First-principles data

formula  theory  calculated energy gap [eV]  expt.
palmierite-type strontium orthovanadate  HSE06 hybrid DFT  5.29  band gap 3.75 eV (powder, UV-vis diffuse reflectance)